| Crystal | Symmetry | Theory | Result | lab value |
|---|---|---|---|---|
| monoclinic bismuth iron molybdate | - | r2SCAN+D4 | a-axis length 16.884 Å; b-axis lattice constant 11.604 Å; cell parameter along the c axis 5.266 Å; crystallographic angle β 107.50 ° | - |
| Ba2TbNbO6 | I4/m | HSE06+D3 | a-axis length 5.904 Å; cell parameter along the c axis 8.436 Å | a = 5.984, c = 8.482 Å (diffraction) |
| B19 MoPt | - | revPBE+D3 | a-axis length 4.438 Å; b-axis lattice constant 2.708 Å; cell parameter along the c axis 4.890 Å | a = 4.475, b = 2.729, c = 4.914 Å (on the paper's own axes) |
| calcium iodide | P-3m1 | r2SCAN-L | a-axis length 4.493 Å; cell parameter along the c axis 7.202 Å | a = 4.48, c = 6.96 Å (diffraction) |